DFT results

PBEsol gives FrK2Ag3Sb2 (space group No. 166) a calculated minimum direct energy gap of 0.981 eV. PBEsol0 predicts that C2N2O (space group No. 64) has a calculated minimum direct energy gap of 7.282 eV and a median optical excitation energy of 11.13 eV. GW (G0W0 from PBEsol) predicts that 2H-CuAlO2 (space group P63/mmc) (+2.4% uniaxial strain along [11-20]) has a calculated minimum direct energy gap of 3.170 eV. DD-RSH-CAM gives SnS2O8 (space group C2/m) a calculated minimum direct energy gap of 7.446 eV. PBEsol+U predicts that Zn3V2O8 (space group No. 12) has a calculated minimum direct energy gap of 3.148 eV. Experimentally, Zn3V2O8 (Cmce) has a band gap of 2.96 eV (powder, UV-vis absorption edge with integrating sphere). HSE06 gives an isolated sheet of Ge2Bi2Se5 (-0.5% in-plane biaxial strain) a calculated minimum direct energy gap of 1.148 eV, an E(ε) − E(0) of 0.450 meV atom⁻¹ and a mean in-plane 2D stress (positive = tensile) of -0.741 N/m. HSE06 gives NaYIn2Br6 (space group R3) a calculated minimum direct energy gap of 4.339 eV. LAK gives Al2SnS (space group I-42d) a calculated minimum direct energy gap of 1.626 eV. DD-RSH-CAM predicts that alpha-Bi2SeO5 has a calculated minimum direct energy gap of 4.964 eV. HSE06 predicts that Na4Ag2I5Cl (space group No. 12) has a calculated minimum direct energy gap of 3.558 eV and a hole effective mass (harmonic mean over directions) of 0.691 mₑ. M06-2X predicts that coronene (C24H12) has a calculated minimum direct energy gap of 5.323 eV. As measured, C24H12 (P21/c) has an optical gap of 2.8 eV (film, 100 nm, electron energy-loss spectroscopy). HSE06 gives SeS2 (space group P-3m1) a calculated minimum direct energy gap of 1.212 eV. HSE06 gives Pb2SnSiP4 (space group No. 82) a calculated minimum direct energy gap of 0.820 eV. r2SCAN+rVV10 predicts that beta-KrF2 (external pressure of 4 GPa) has a calculated minimum direct energy gap of 3.353 eV. PBE0-1/3 predicts that Al4B3P7 (space group Imm2) (on the lattice of Al4B3As7) has a calculated minimum direct energy gap of 3.076 eV. evGW0@r2SCAN gives Ga2SbP (space group No. 26) (constrained to the Ga2AsP lattice) a calculated minimum direct energy gap of 1.120 eV. HSE06 predicts that Sc2NaAgTe4 (space group No. 46) has a calculated minimum direct energy gap of 1.373 eV. HSE06+D3(BJ) gives C11H20N2O3 (space group P1) a calculated minimum direct energy gap of 6.380 eV. HSE06 predicts that InAlAs2 (space group No. 156) (biaxially strained by -1% in the (11-20) plane) has a calculated minimum direct energy gap of 1.447 eV, an E(ε) − E(0) of 2.188 meV atom⁻¹ and a half-trace of the in-plane stress tensor (compression negative) of -1.353 GPa. DD-r2SCANH gives NaC9H7O7 (space group P-1) (-1.5% uniaxial strain along [001], other dimensions held) a calculated minimum direct energy gap of 6.269 eV. HSE06 predicts that CsLaSTe (space group No. 160) (biaxially strained by -2.4% in the (0001) plane) has a calculated minimum direct energy gap of 2.621 eV, an E(ε) − E(0) of 9.308 meV atom⁻¹ and a half-trace of the in-plane stress tensor (compression negative) of -1.673 GPa. LDA gives BaAlGeH (space group No. 156) (+1.5% uniaxial deformation along [0001], cell otherwise fixed) a calculated minimum direct energy gap of 1.203 eV. HSE06 gives PbTi3O7 (space group No. 11) (-2% strain applied along the [100] axis) a calculated minimum direct energy gap of 3.636 eV. OFR2 gives rhombohedral perovskite LaGaO3 (shear strain of +5.4% between the [0001] and [1-100] directions) a calculated minimum direct energy gap of 3.857 eV. When unstrained LaGaO3 (Pnma) is measured, the band gap is 4.4 eV.